DFT results

optB88-vdW gives Pt6Li3Pd (Pm) a N(E) within ~0.4 eV of EF of 0.690 states/eV per atom.

DFT (PBEsol) predicts that As8PdPt3 (#148) has a ΔHf of -0.49 eV/atom.

GFN1-xTB (tight binding) predicts that SnSi3Ge4 (P3m1) has a N(E) within ~0.4 eV of EF of 0.102 states/eV per atom.

PET-OMat-S (machine-learned potential) predicts that the (11-20) face of Ge2Si3Sn (#156) (H-terminated 8.1 Å slab) has a surface energy referenced to the bulk and molecular H2 of 0.125 J m-2.

DFT (LDA) gives an ultrathin sheet of HfSSe an a of 3.617 angstrom and a thickness d from the bottommost to the topmost atom of 2.999 angstrom.

PET-MAD-S 1.6+D3(BJ) (machine-learned potential) predicts that Nb2O10TaV (#1) has a bulk modulus of 131 GPa.

DFT (PBEsol) predicts that a neutral silicon antisite on the tantalum site (site 1 of 3) in C2SiTa (#156) (36-atom supercell) has a mean radial shift ⟨Δr⟩ of the defect's first neighbours (negative if inward) of -0.181 angstrom and a largest displacement of a host atom of 0.193 angstrom.

DFT (PBEsol) predicts that the (110) face of CoMoTa2 (#225) (8.9 Å thick layer) has a magnetic moment of 0.12 μB per atom.

rev-vdW-DF2 gives a neutral Te-on-W antisite in WMoTe4 (P-6m2) (24-atom cell) a mean radial shift ⟨Δr⟩ of the defect's first neighbours (negative if inward) of 0.286 angstrom and a largest displacement of a host atom of 0.668 angstrom.

SevenNet-l3i5 (machine-learned potential) predicts that AlMgO4Sc (#160) has a ΔHf of -3.10 eV/atom.

DFT (PBE) predicts that α-nickel(II) sulfide has a N(E) within ~0.4 eV of EF of 0.755 states/eV per atom.

DFT (PBEsol) predicts that the (101) face of NiRu (#123) (10.5 Å thick layer) has a N(E) within ~0.2 eV of EF of 1.450 states/eV per atom.

As measured, Mn (I-43m) has a work function of 4.1 eV (photoelectric). DFT (PBEsol) predicts that the (001) face of manganese (#225) (7.0 Å thick layer) (remark: doubtful) has an electron work function of 4.38 eV.

DFT (LDA) gives the (010) face of Ge2IrPt (#31) (11.0 Å thick layer) an electron work function of 5.11 eV.

DFT (PBEsol) gives CN2Ti3 (#12) a ΔHf of -1.64 eV/atom.

PBE+D3(BJ) gives an ultrathin sheet of PTe2TiZr (#160) (1L nanosheet) a ⟨dNN⟩ of 2.644 angstrom, a thickness d from the bottommost to the topmost atom of 6.492 angstrom and an a of 3.687 angstrom.

As measured, undoped GaInO3 (β-Ga2O3 type, C2/m) has a band gap of 3.3 eV (approximate). DFT (PBE) predicts that a neutral vacancy on the indium sublattice in GaInO3 (#155) (40-atom supercell) has a theoretical maximum bandgap in the neighbourhood of the Fermi energy of 1.119 eV and a theoretical gap between the highest occupied and lowest unoccupied levels of 0.071 eV.

DFT (PBE) predicts that Nb substituting for W (site 2 of 2) in TaW2MoP4 (Pmm2) (25% Nb) has a N(E) within ~0.4 eV of EF of 0.424 states/eV per atom.

hybrid DFT (HSE06) gives In3N4Tl (#156) a theoretical gap between the highest occupied and lowest unoccupied levels of 0.118 eV.

When K4P2Zn (R-3m) is measured, the volume is 34.53 Å³/atom (diffraction). DFT (PBEsol) gives K4P2Zn (#166) an atomic volume of 33.2 Å³ per atom.

PBE+D3(BJ) predicts that Mo2SSe6TeW2 (#156) has a ρ_calc of 8.261 g/cc, a ⟨dNN⟩ of 2.528 angstrom, an a of 3.287 angstrom, a cell parameter along the c axis of 25.62 angstrom, an average nearest-neighbor distance around Te (CN = 3) of 2.696 angstrom and an average nearest-neighbor distance around S (CN = 3) of 2.424 angstrom.

PET-MAD-S 1.6 (machine-learned potential) predicts that the (001) surface of TiW (P21/m) (20.5 Å film) has a surface energy γ of 2.71 J m-2.

DFT (PBE) predicts that a neutral Si vacancy in GeSiS4 (I-4) (30-atom cell, from the pure elements) has an E_form of 3.53 eV.

DFT (PBE) gives a (100)-cut slab of cobalt monoboride (~8 Å thick, outermost Co replaced by Mn) a magnetic moment of 0.55 μB per atom.